{"formula": "trigonal V4Mo3Ru2 intermetallic", "sg": "P-3m1", "case": "pressure: 4 GPa", "xc": "r2SCAN meta-GGA", "lattice constant a [Å]": 4.269, "lattice constant c [Å]": 7.895, "density [g/cm³]": 9.247, "mean distance to the nearest neighbour [Å]": 2.591, "shortest distance from Ru to its first shell of neighbours [Å]": 2.567, "longest distance from Ru to its first shell of neighbours [Å]": 3.031}
{"formula": "trigonal Pb3Sn3SSe5", "sg": "P3m1", "xc": "HSE06 hybrid DFT", "lattice constant a [Å]": 4.280, "lattice constant c [Å]": 21.15, "density [g/cm³]": 6.951, "mean distance to the nearest neighbour [Å]": 2.958}
{"formula": "Pb3CGe2", "sg": "Imm2", "case": "at 6 GPa", "xc": "r2SCAN meta-GGA", "lattice constant a [Å]": 4.074, "lattice constant b [Å]": 12.39, "lattice constant c [Å]": 5.858, "density [g/cm³]": 8.746, "mean distance to the nearest neighbour [Å]": 2.397, "mean distance from the Pb site to its first shell of neighbours [Å]": 2.304}
{"formula": "trigonal Nb10Pb7 intermetallic", "sg": "P-31m", "case": "under biaxial strain of -2.4% in the (0001) plane", "xc": "r2SCAN meta-GGA", "lattice constant a [Å]": 8.077, "lattice constant c [Å]": 6.292, "density [g/cm³]": 11.12, "mean distance to the nearest neighbour [Å]": 2.835, "shortest distance from Pb to its first shell of neighbours [Å]": 2.868, "longest distance from Pb to its first shell of neighbours [Å]": 3.893}
{"formula": "wurtzite-stannite MgCu2SiS4", "case": "under biaxial strain of +1% in the (001) plane", "measured": "MgCu2SiS4 (Pmn21): a = 7.563, b = 6.448, c = 6.179 Å (single crystal, single-crystal X-ray diffraction, on the paper's own axes); unstrained MgCu2SiS4 (orthorhombic, Pmn21): density = 3.392 g/cm³ (from X-ray cell)", "xc": "HSE06 hybrid DFT", "lattice constant a [Å]": 7.637, "lattice constant b [Å]": 6.529, "lattice constant c [Å]": 6.151, "density [g/cm³]": 3.332, "mean distance to the nearest neighbour [Å]": 2.222, "shortest distance from Mg to its first shell of neighbours [Å]": 2.440}
{"formula": "Ni2In", "sg": "Cmcm", "case": "+1.5% uniaxial strain along [100]", "xc": "r2SCAN meta-GGA", "lattice constant a [Å]": 3.622, "lattice constant b [Å]": 11.51, "lattice constant c [Å]": 3.904, "density [g/cm³]": 9.479, "mean distance to the nearest neighbour [Å]": 2.558, "shortest distance from Ni to its first shell of neighbours [Å]": 2.556}
{"formula": "rhombohedral CS2", "sg": "R-3c", "case": "pressure: 1 GPa", "measured": "CS2 (phase not stated) at ambient pressure: density = 1.5539 g/cm³ (157.5 K)", "xc": "HSE06+D3", "lattice constant a [Å]": 11.83, "lattice constant c [Å]": 15.07, "density [g/cm³]": 1.660, "mean distance to the nearest neighbour [Å]": 1.540, "mean distance from the S site to its first shell of neighbours [Å]": 1.540}
{"formula": "monoclinic osmium ruthenium iron phosphide (OsRuFe2P4)", "sg": "Pm", "xc": "r2SCAN meta-GGA", "lattice constant a [Å]": 5.350, "lattice constant b [Å]": 3.095, "lattice constant c [Å]": 5.977, "density [g/cm³]": 8.840, "mean distance to the nearest neighbour [Å]": 2.228, "β of the conventional cell [°]": 90.25}
{"formula": "SnO", "sg": "Pca21", "case": "+3% uniaxial strain along [100]", "measured": "unstrained SnO (tetragonal, P4/nmm): density = 6.45 g/cm³ (298 K)", "xc": "r2SCAN+rVV10", "lattice constant a [Å]": 5.499, "lattice constant b [Å]": 5.583, "lattice constant c [Å]": 5.070, "density [g/cm³]": 5.748, "mean distance to the nearest neighbour [Å]": 2.107, "shortest distance from O to its first shell of neighbours [Å]": 2.107}
{"formula": "tetragonal Co2Al3 intermetallic", "sg": "I4/mmm", "case": "pressure: 3 GPa", "xc": "GGA-PBEsol", "lattice constant a [Å]": 2.915, "lattice constant c [Å]": 13.99, "density [g/cm³]": 5.554, "mean distance to the nearest neighbour [Å]": 2.421, "shortest distance from Al to its first shell of neighbours [Å]": 2.400, "longest distance from Al to its first shell of neighbours [Å]": 2.929}
{"formula": "monoclinic Au2Ag2In intermetallic", "sg": "C2/c", "xc": "r2SCAN meta-GGA", "lattice constant a [Å]": 9.825, "lattice constant b [Å]": 5.224, "lattice constant c [Å]": 7.739, "density [g/cm³]": 13.23, "mean distance to the nearest neighbour [Å]": 2.873, "β of the conventional cell [°]": 113.7}
{"formula": "hexagonal Hf6PtAl2 intermetallic", "sg": "P-62m", "measured": "a = 7.905, c = 3.344 Å (polycrystal, X-ray powder diffraction)", "xc": "r2SCAN meta-GGA", "lattice constant a [Å]": 7.902, "lattice constant c [Å]": 3.335, "density [g/cm³]": 12.15, "mean distance to the nearest neighbour [Å]": 2.825}